{"compound": "tetragonal Th2N2Se", "space_group": "I4/mmm", "system": "arsenic on the selenium site, 1 in 5", "method": "HSE", "theoretical width of the largest electronic gap close to EF [eV]": 1.676, "theoretical HOMO-LUMO gap [eV]": 0.000, "net magnetic moment of the simulation cell (spin only) [μB]": 1, "maximum spin magnetic moment on a single atom [μB]": 0.295}
{"compound": "(010)-oriented orthorhombic ordered W0.6Mo0.4 surface", "space_group": "Fmmm", "system": "8.9 Å film", "method": "optB88-vdW", "remark": "doubtful", "DOS near EF (about ±0.2 eV) [states/eV per atom]": 0.860}
{"compound": "MoSeTe", "system": "sheet", "method": "GGA-PBEsol", "remark": "doubtful", "E_vac − E_VBM [eV]": 5.54}
{"compound": "rock-salt ZnO", "space_group": "Fm-3m", "system": "(001) surface, 19.2 Å film", "method": "GGA-PBEsol", "E_vac − E_VBM [eV]": 5.17, "experimental value": "ZnO (P63mc): ionisation energy 7.82 eV (photoemission threshold)"}
{"compound": "(100)-oriented orthorhombic ordered GaSe0.5S0.5 surface", "space_group": "Pmn21", "system": "7.5 Å film", "method": "revPBE+D3(BJ)", "electron affinity [eV]": 4.24}
{"compound": "monoclinic ZnV2O6 (zinc vanadium oxide)", "space_group": "C2", "system": "neutral hydrogen interstitial, 36-atom cell", "method": "r²SCAN", "theoretical width of the largest electronic gap close to EF [eV]": 2.022, "theoretical HOMO-LUMO gap [eV]": 0.685, "experimental value": "undoped ZnV2O6 (C2/m): band gap 2.09 eV (powder, diffuse reflectance)"}
{"compound": "trigonal Pt3Se4Te2", "space_group": "P3m1", "system": "niobium on the platinum site (site 2 of 3), 1 in 12", "method": "PBE+D3(BJ)", "DOS near EF (about ±0.4 eV) [states/eV per atom]": 0.348}
{"compound": "monoclinic TaMoSe4 (tantalum molybdenum selenide)", "space_group": "Cm", "system": "sheet, 1 layer", "method": "optB88-vdW", "energy of cleavage [J/m2]": 0.44}
{"compound": "cubic Rh", "space_group": "Fm-3m", "method": "PBEsol+D3(BJ)-ATM", "atomic volume [Å^3/atom]": 13.3, "experimental value": "volume 13.75 Å³/atom (diffraction)"}
{"compound": "ZrGa2-type TiAl2", "method": "PET-MAD-S 1.6 (machine-learned potential)", "atomic volume [Å^3/atom]": 15.7, "experimental value": "volume 16.09 Å³/atom (diffraction)"}
{"compound": "monoclinic AlCl3 (aluminum chloride)", "space_group": "C2/m", "system": "sheet, 3 layers", "method": "PBE+D3(BJ)", "E_vac − E_VBM [eV]": 7.78}
{"compound": "tetragonal Ta8B3C", "space_group": "P422", "method": "MACE-MPA-0 (machine-learned potential)", "remark": "doubtful: the cell and its end members may not have kept one structure", "enthalpy of mixing ΔH_mix from the I4/mcm end members Ta2B and Ta2C [meV/atom]": 22.23}
{"compound": "beta-Sn", "space_group": "I41/amd", "system": "(100) surface, 11.9 Å film", "method": "GGA-PBE", "mean distance to the closest neighbouring atom [Å]": 3.007, "film thickness (nucleus to nucleus) [Å]": 9.000, "separation of the closest pair of atoms [Å]": 3.007}
{"compound": "hexagonal TaPbSe2 (tantalum lead selenide)", "space_group": "P-6m2", "method": "GGA-PBEsol", "DOS near EF (about ±0.2 eV) [states/eV per atom]": 0.408, "mean Fermi speed [10⁵ m/s]": 5.172}
{"compound": "monoclinic Ge3SnSi2N8", "space_group": "Pm", "method": "GGA-PBEsol", "atomic volume [Å^3/atom]": 12.4}
{"compound": "(001)-oriented MnP-type IrSi surface", "space_group": "Pnma", "system": "6.3 Å film", "method": "GGA-PBEsol", "DOS near EF (about ±0.2 eV) [states/eV per atom]": 0.475}
{"compound": "PtS2 (platinum sulfide)", "system": "sheet", "method": "HSE", "theoretical width of the largest electronic gap close to EF [eV]": 2.680, "theoretical HOMO-LUMO gap [eV]": 2.680}
{"compound": "MgO", "system": "(001) film, about 8 Å thick", "method": "LDA", "E_vac − E_VBM [eV]": 5.52}
{"compound": "Li2CoCl4", "space_group": "Cmmm", "method": "GGA-PBE", "unit cell dimension a [Å]": 7.321, "lattice parameter b [Å]": 10.27, "c [Å]": 3.637, "experimental value": "a = 7.139, b = 10.19, c = 3.594 Å (low temperature orthorhombic, 3.5 K, neutron powder diffraction, on the paper's own axes)"}
{"compound": "orthorhombic SbSeI", "space_group": "Pnma", "system": "bromine on the iodine site, 1 in 8", "method": "LDA", "theoretical width of the largest electronic gap close to EF [eV]": 1.157, "theoretical HOMO-LUMO gap [eV]": 1.157, "experimental value": "undoped SbSeI (Pnma): band gap 1.66 eV (indirect)"}
{"compound": "orthorhombic PtNiGe2 (platinum nickel germanide)", "space_group": "Pmc21", "method": "GGA-PBE", "atomic volume [Å^3/atom]": 15.5}
{"compound": "orthorhombic HfPtSi (hafnium platinum silicide)", "space_group": "Pnma", "method": "GGA-PBEsol", "atomic volume [Å^3/atom]": 15.8, "experimental value": "volume 15.91 Å³/atom (diffraction)"}
{"compound": "orthorhombic Ti3VSi8 (titanium vanadium silicide)", "space_group": "C222", "system": "hafnium on the titanium site (site 2 of 2), 1 in 6", "method": "rev-vdW-DF2", "DOS near EF (about ±0.4 eV) [states/eV per atom]": 0.307}
{"compound": "monoclinic Ga4AlAs4Sb", "space_group": "Cm", "method": "MACE-MPA-0 (machine-learned potential)", "arithmetic mean of the Voigt and Reuss shear moduli [GPa]": 29.98, "Hill Young's modulus EH [GPa]": 77.09}